{"compound": "Zn2CdS2Se", "space_group": "P3m1", "system": "In_Zn (next to 3 S and 1 Se), site fraction 1/8", "method": "DFT-PBEsol", "calculated widest gap near the Fermi level [eV]": 0.797, "calculated gap between filled and empty levels [eV]": 0.000}
{"compound": "NaGe3P3", "space_group": "Pmc21", "system": "As substituting for P (site 1 of 3), 1 in 12", "experiment": "undoped NaGe3P3 (Pmc21): band gap = 2.06 eV (powder, diffuse reflectance)", "method": "HSE06@PBE", "calculated widest gap near the Fermi level [eV]": 1.672, "calculated gap between filled and empty levels [eV]": 1.672}
{"compound": "ordered MoS0.5Se1.5", "space_group": "P3m1", "method": "DFT-HSE06", "calculated widest gap near the Fermi level [eV]": 1.178, "calculated gap between filled and empty levels [eV]": 1.178}
{"compound": "chalcopyrite magnesium silicon arsenide", "space_group": "I-42d", "system": "Ge_As, site fraction 1/16", "experiment": "undoped MgSiAs2 (I-42d): band gap = 1.83 eV", "method": "HSE06@PBE", "calculated widest gap near the Fermi level [eV]": 0.788, "calculated gap between filled and empty levels [eV]": 0.675, "net spin moment of the cell [μB]": 1, "largest spin moment on one atom [μB]": 0.132}
{"compound": "Sc2SnTe4", "space_group": "R-3m", "system": "neutral Sc_Sn, 28-atom host supercell", "method": "DFT (LDA)", "remark": "doubtful: the moment doesn't fit the electron count, so bands are partly filled on this k-mesh", "calculated widest gap near the Fermi level [eV]": 0.755, "calculated gap between filled and empty levels [eV]": 0.000}
{"compound": "tantala", "space_group": "Pbam", "system": "neutral v_O (site 2 of 3), 28-atom host supercell", "experiment": "undoped Ta2O5 (phase not stated): band gap = 4.0 eV (approximate)", "method": "B3LYP", "calculated widest gap near the Fermi level [eV]": 2.701, "calculated gap between filled and empty levels [eV]": 2.179}
{"compound": "α-silicon nitride", "system": "Sb_Si (site 2 of 2), site fraction 1/12", "experiment": "undoped Si3N4 (P31c): optical gap = 5.6 eV (powder, diffuse reflectance edge)", "method": "DFT-PBEsol", "calculated widest gap near the Fermi level [eV]": 1.518, "calculated gap between filled and empty levels [eV]": 0.078}
{"compound": "MoSSe", "space_group": "P-6m2", "experiment": "MoSSe (P3m1): optical gap = 1.68 eV (film, 1 layer, photoluminescence)", "method": "optB86b-vdW", "calculated widest gap near the Fermi level [eV]": 0.587, "calculated gap between filled and empty levels [eV]": 0.587}
{"compound": "MnRb2S2", "space_group": "Ibam", "system": "neutral v_S, 30-atom host supercell", "method": "r2SCAN+rVV10", "remark": "not the ground state", "calculated widest gap near the Fermi level [eV]": 0.899, "calculated gap between filled and empty levels [eV]": 0.899}
{"compound": "Ta2Ba2O7", "space_group": "Imma", "method": "TPSS", "calculated widest gap near the Fermi level [eV]": 3.055, "calculated gap between filled and empty levels [eV]": 3.055}
{"compound": "ordered Sc0.6Al0.4N", "space_group": "C2/m", "system": "neutral Al_Sc (site 1 of 2), 30-atom host supercell", "method": "DFT-r2SCAN", "calculated widest gap near the Fermi level [eV]": 1.097, "calculated gap between filled and empty levels [eV]": 1.097}
{"compound": "W3MoSe7Te", "space_group": "Cm", "system": "neutral Se vacancy (site 3 of 7), 24-atom cell", "method": "r2SCAN0", "calculated widest gap near the Fermi level [eV]": 1.694, "calculated gap between filled and empty levels [eV]": 1.694}
{"compound": "Sb2Se2Te", "system": "atomically thin sheet, biaxially strained in-plane by +1.5%", "method": "HSE03", "calculated widest gap near the Fermi level [eV]": 0.845, "calculated gap between filled and empty levels [eV]": 0.845}
{"compound": "GeSi2N4", "space_group": "Pm", "system": "S_N (site 5 of 8), site fraction 1/16", "method": "HSE06@PBE", "calculated widest gap near the Fermi level [eV]": 2.145, "calculated gap between filled and empty levels [eV]": 1.351, "net spin moment of the cell [μB]": 1, "largest spin moment on one atom [μB]": 0.070}
{"compound": "barium selenide", "space_group": "I4/mmm", "system": "neutral v_Ba, biaxially strained by -0.75% in the (001) plane, cell of 32 atoms", "experiment": "undoped BaSe (Fm-3m): band gap = 3.6 eV", "method": "HSE03", "calculated widest gap near the Fermi level [eV]": 2.408, "calculated gap between filled and empty levels [eV]": 0.000, "largest spin moment on one atom [μB]": 0.162}
{"compound": "MoW2S4Se2", "system": "atomically thin sheet", "method": "DFT-HSE06", "calculated widest gap near the Fermi level [eV]": 2.283, "calculated gap between filled and empty levels [eV]": 2.283}
{"compound": "ZrLi2TeO6", "space_group": "R3", "system": "neutral v_Te, 40-atom host supercell", "experiment": "undoped ZrLi2TeO6 (R3): band gap = 4.06 eV", "method": "HSE06@PBE", "calculated widest gap near the Fermi level [eV]": 1.644, "calculated gap between filled and empty levels [eV]": 1.566, "net spin moment of the cell [μB]": 6, "largest spin moment on one atom [μB]": 0.494}
{"compound": "ordered In0.25Ga0.75As0.5P0.5", "space_group": "Pm", "system": "neutral Ga_In (next to 4 As), 32-atom host supercell", "method": "DFT-r2SCAN", "calculated widest gap near the Fermi level [eV]": 1.097, "calculated gap between filled and empty levels [eV]": 1.097}
{"compound": "zinc-blende indium phosphide", "space_group": "F-43m", "system": "neutral P_In, 32-atom host supercell", "experiment": "undoped InP (sphalerite, F-43m): band gap = 1.3 eV", "method": "DFT-HSE06", "calculated widest gap near the Fermi level [eV]": 0.806, "calculated gap between filled and empty levels [eV]": 0.806}
{"compound": "Ti2LaLiO6", "space_group": "Pmm2", "system": "Hf_Ti, site fraction 1/8", "method": "HSE06+D3(BJ)", "calculated widest gap near the Fermi level [eV]": 3.822, "calculated gap between filled and empty levels [eV]": 3.822}
{"compound": "CsCaH3", "space_group": "R-3m", "system": "neutral Ca vacancy, under -1% of biaxial strain in the (111) plane (on the ordered crystal's own axes), 45-atom cell", "method": "PBE+D4", "calculated widest gap near the Fermi level [eV]": 2.891, "calculated gap between filled and empty levels [eV]": 0.000}
{"compound": "alpha-cristobalite silica", "space_group": "P4_12_12", "system": "Ga_Si, with 25% gallium", "experiment": "undoped SiO2 (phase not stated): band gap = 9.0 eV (300 K)", "method": "HSEsol", "calculated widest gap near the Fermi level [eV]": 5.749, "calculated gap between filled and empty levels [eV]": 0.000, "net spin moment of the cell [μB]": 1, "largest spin moment on one atom [μB]": 0.186}
{"compound": "Ba2MnMoO6", "space_group": "Fm-3m", "system": "N substituting for O, 16.7% N", "method": "DFT-HSE06", "calculated widest gap near the Fermi level [eV]": 2.085, "calculated gap between filled and empty levels [eV]": 2.085, "net spin moment of the cell [μB]": 4, "largest spin moment on one atom [μB]": 3.700}
{"compound": "HgZn3S2Se2", "space_group": "Amm2", "system": "Sb substituting for S (next to 4 Zn), 12.5% Sb", "method": "DFT (LDA)", "calculated widest gap near the Fermi level [eV]": 0.579}
{"compound": "ordered Al0.5In0.5GaS3", "space_group": "R3", "system": "Ge_Ga (site 1 of 2), site fraction 1/6", "method": "DFT-r2SCAN", "remark": "doubtful: the moment doesn't fit the electron count, so bands are partly filled on this k-mesh", "calculated widest gap near the Fermi level [eV]": 0.654, "calculated gap between filled and empty levels [eV]": 0.000}
{"compound": "WSSe", "space_group": "P-3m1", "system": "neutral v_S, 24-atom host supercell", "experiment": "WSSe (P3m1): optical gap = 1.89 eV (film, 1 layer, 4 K, reflectance contrast and photoluminescence)", "method": "DFT-HSE06", "calculated widest gap near the Fermi level [eV]": 0.907, "calculated gap between filled and empty levels [eV]": 0.907}
{"compound": "ordered Mg0.5Hg0.5Se", "space_group": "P-4m2", "system": "S_Se, site fraction 1/16", "method": "HSE06@PBE", "calculated widest gap near the Fermi level [eV]": 1.356, "calculated gap between filled and empty levels [eV]": 1.356}
{"compound": "ordered Ga0.5Al0.5As0.5Sb0.5", "space_group": "R3m", "method": "HSE06@PBE", "calculated widest gap near the Fermi level [eV]": 0.818, "calculated gap between filled and empty levels [eV]": 0.818}
{"compound": "chalcopyrite lithium indium telluride", "space_group": "I-42d", "experiment": "band gap = 1.46 eV (chalcopyrite)", "method": "DFT (LDA)", "calculated widest gap near the Fermi level [eV]": 1.389, "calculated gap between filled and empty levels [eV]": 1.389}
{"compound": "cubic STO", "space_group": "Pm-3m", "experiment": "band gap = 3.2 eV (powder, photoelectrochemical photocurrent spectrum)", "method": "DFT (LDA)", "calculated widest gap near the Fermi level [eV]": 1.753, "calculated gap between filled and empty levels [eV]": 1.753}
{"compound": "ordered GaTe0.75Se0.25", "space_group": "P3m1", "system": "P_Te (site 2 of 3), site fraction 1/12", "method": "r2SCAN+D3(BJ)", "remark": "doubtful: the moment doesn't fit the electron count, so bands are partly filled on this k-mesh", "calculated widest gap near the Fermi level [eV]": 0.517, "calculated gap between filled and empty levels [eV]": 0.000}
{"compound": "ordered Sb2S0.5Se1.5Te", "space_group": "P1", "system": "neutral Te_Se (site 1 of 3), 30-atom host supercell", "method": "PBE0@PBE", "remark": "doubtful", "calculated widest gap near the Fermi level [eV]": 0.873, "calculated gap between filled and empty levels [eV]": 0.873}